Calculated properties

formula  space group  system  theory  remark  result  measured
NiPt7GeSi7  Pm  -  GGA-PBE  -  average DOS within approximately ±0.4 eV of the Fermi level 0.271 states/eV per atom; mixing energy relative to Ni8GeSi7 and Pt8GeSi7 in the Pm structure 1.540 meV atom⁻¹  -
CuAu-ordered In0.5Ga0.5P  -  Si_Ga defect, with 25% silicon  GGA-PBEsol  -  unit-cell parameter a 4.000 Å; c-axis lattice parameter 5.624 Å; average of the 4 shortest interatomic distances from the doping site 2.318 Å; ΔV/V (per-atom volumes) -0.427 %  -
rhombohedral BaPbSSe  R3m  (11-20)-oriented surface, 4.5 Å slab  HSE06@PBE  -  VBM depth below vacuum 4.80 eV  -
orthorhombic ordered W0.5Mo0.5O3  Pmc21  nanosheet, layer count 3  rVV10  -  theoretical bandgap energy 0.29 eV  -
Ga3AlSb4  R3m  Pb substituting for Al, 1 in 4  vdW-DF-C09  -  theoretical highest occupied to lowest unoccupied eigenvalue gap 0.000 eV  -
orthorhombic Nb2CN  Imm2  -  PET-OMAD-S (machine-learned potential)  -  volume 11.0 Å³/atom  -
trigonal ZrSeTe  P3m1  nanosheet, layer count 2  LDA  -  average DOS within approximately ±0.2 eV of the Fermi level 0.254 states/eV per atom  -
zinc telluride (ZnTe)  -  (110)-oriented surface, 10.9 Å slab  HSE  -  theoretical min. direct gap 2.472 eV  bulk ZnTe (F-43m): band gap = 2.26 eV
rhombohedral InGa2Al2Sb5  R3m  -  GGA-PBEsol  -  volume 30.0 Å³/atom  -
cubic RbKW2O6  Fm-3m  -  r2SCAN+rVV10  -  average DOS within approximately ±0.4 eV of the Fermi level 0.201 states/eV per atom  -
monoclinic PdPTe  Cm  (010)-oriented surface, 5.4 Å slab  LDA  -  average DOS within approximately ±0.2 eV of the Fermi level 0.610 states/eV per atom  -
A15 Mo3Ga  Pm-3n  Si_Ga defect, 1 of 8 replaced  r²SCAN  -  average DOS within approximately ±0.4 eV of the Fermi level 0.433 states/eV per atom  -
titanium(IV) oxide (TiO2)  -  (101)-cut slab, thickness ~10 Å, Se replacing the outermost O atoms  GGA-PBEsol  -  electron affinity 5.50 eV  -
tetragonal ordered Sn0.5Si0.5C  P-4m2  -  LDA  -  volumetric mass density 5.593 g/cm³; mean distance to the closest neighbouring atom 1.972 Å; mean Si–neighbor distance (4 nearest neighbors) 1.919 Å; mean Sn–neighbor distance (4 nearest neighbors) 2.131 Å  -
tetragonal BaSrZr2O6  I-42m  -  GGA-PBE  -  frequency of the lowest Γ-point optical mode (negative values denote imaginary frequencies) -52.25 cm⁻¹  -
orthorhombic Ti3CN2  Cmmm  (010)-oriented surface, 12.7 Å slab  r²SCAN  -  WF 3.34 eV  -
rhombohedral InGaS3  R3c  -  LDA  doubtful: the gap is so narrow that the bands may be crossed or inverted  theoretical bandgap energy 0.14 eV  InGaS3 (P61): band gap = 2.73 eV (imaging spectroscopic ellipsometry)
orthorhombic FeCo2NiB2  Fmm2  (110)-oriented surface, 3.6 Å slab  PET-OMat-S (machine-learned potential)  -  surface energy σ 2.34 J/m^2  -
SiSe2  I-42d  (110) surface, 10.0 Å film  PBE+D3  -  theoretical min. direct gap 1.885 eV  -
rhombohedral NaCrSe2  R-3m  Pt_Cr defect, with 25% platinum  GGA-PBEsol  doubtful: the moment doesn't fit the electron count, so bands are partly filled on this k-mesh  total magnetization of the cell 8.474 Bohr magnetons; maximum local spin moment 2.744 Bohr magnetons  -
β-ThNi2P2  -  -  optB86b-vdW  doubtful: it includes the strain energy of another functional's geometry  ΔEf -1.06 eV per atom  -
trigonal GaAl2P3  P3m1  (11-20)-oriented surface, 3.9 Å slab  HSE06@PBE  -  theoretical bandgap energy 2.89 eV  -
Ga7AsSb6  Cm  -  r²SCAN  doubtful  average DOS within approximately ±0.4 eV of the Fermi level 0.024 states/eV per atom  -
triclinic SnSeS  P1  nanosheet, layer count 2  PBE+D3(BJ)  -  mean distance to the closest neighbouring atom 2.627 Å; thickness t measured between outermost atomic centres 9.205 Å; mean layer spacing 5.957 Å  -